DFT-PBEsol run on rhombohedral intermetallic TaCo₃ [R-3m], at 5 GPa finished: average volume per atom = 11 Å3/atom; vs expt.: TaCo3 (R-3m) at ambient pressure: volume = 12.21 Å³/atom (diffraction)
PET-OMat-S (machine-learned potential) run on rhombohedral CHfNbSi [R3m] (remark: without LO-TO splitting) finished: maximum zone-center phonon frequency (no LO-TO splitting) = 608 cm⁻¹
PBE+D2 run on half-Heusler AsLiMg, +0.75% uniaxial strain along [001] finished: total energy per atom referenced to zero strain = 0.264 meV per atom, tension-positive uniaxial stress = 0.583 GPa
DFT-PBE run on trigonal CdZn₂Te₃ (cadmium zinc telluride) [P3m1], -2% uniaxial strain along [1-100] finished: average volume per atom = 31 Å3/atom
DFT (LDA) run on Sn2GeSe6 [P-31m], -1.2% biaxial strain in the (0001) plane (remark: without LO-TO splitting) finished: maximum zone-center phonon frequency (no LO-TO splitting) = 269 cm⁻¹
DFT-PBE run on tetragonal Pb₂SeTe [P4/mmm] (remark: without LO-TO splitting) finished: maximum zone-center phonon frequency (no LO-TO splitting) = 77 cm⁻¹
DFT-r2SCAN run on MnFe2NiO6 [P-1] finished: maximum local spin moment = 4.000 μB
rev-vdW-DF2 run on hexagonal Be [P6₃/mmc] finished: electronic density of states near the Fermi level (within about 0.2 eV) = 0.067 states/eV per atom, arithmetic mean of the Voigt and Reuss shear moduli = 152.7 GPa, VRH Young's modulus = 322.8 GPa, C11 = 299.7 GPa, C12 = 29.93 GPa, C13 = 16.94 GPa; vs expt.: shear modulus = 147 GPa, Young's modulus = 300 GPa (hcp, 293 K), C11 = 292.3 GPa (hcp, single crystal, 298 K), C12 = 26.7 GPa (hcp, single crystal), C13 = 14 GPa (hcp, single crystal)
DFT-r2SCAN run on monoclinic RuCo₃NiSi₁₀ (ruthenium cobalt nickel silicide) [Cm], +2% uniaxial strain along [010] finished: unit-cell edge length a = 12.59 angstrom, cell length b = 3.842 angstrom, lattice parameter c = 9.324 angstrom, density = 5.207 g/cm^3, mean nearest-neighbour (NN) spacing = 2.308 angstrom, shortest Ru–X distance (X in the first shell) = 2.410 angstrom
DFT (LDA) run on CeTe₃ (cerium telluride), two-dimensional structure, -1% biaxial strain in its plane finished: maximum local spin moment = 0.658 μB, total energy per atom referenced to zero strain = 3.441 meV per atom, mean normal membrane stress (tension positive) = -2.257 N/m
DFT-PBE run on trigonal Tl₂LiInCl₆ (thallium lithium indium chloride) [P-3m1], -2% uniaxial strain along [0001] finished: unit-cell edge length a = 7.229 angstrom, lattice parameter c = 6.245 angstrom, density = 4.367 g/cm^3, mean nearest-neighbour (NN) spacing = 2.706 angstrom, shortest In–X distance (X in the first shell) = 2.538 angstrom, largest In–ligand distance in the first coordination shell = 2.538 angstrom
DFT-PBEsol run on hexagonal TiMoN₂ (titanium molybdenum nitride) [P-6m2] finished: lowest optical-branch frequency at the BZ center (negative for an imaginary mode) = 245.9 cm⁻¹
PBEsol+U run on rhombohedral MnSe (manganese selenide) [R-3m], -1% biaxial strain in the (0001) plane (remark: doubtful: it includes the strain energy of another functional's geometry) finished: total energy per atom referenced to zero strain = 4.037 meV per atom
DFT-PBEsol run on InCu3O2 [R-3m] (remark: doubtful) finished: lattice parameter c = 9.813 angstrom
DFT-r2SCAN run on NaLaHf2O6 [P4/mmm] finished: E_f = -3.5 eV atom⁻¹
DFT-PBEsol run on Au3Ag2Sn [C2/m], +1.2% biaxial strain in the (001) plane finished: unit-cell edge length a = 9.103 angstrom, cell length b = 4.931 angstrom, lattice parameter c = 5.712 angstrom, density = 14.13 g/cm^3, mean nearest-neighbour (NN) spacing = 2.824 angstrom, shortest Au–X distance (X in the first shell) = 2.808 angstrom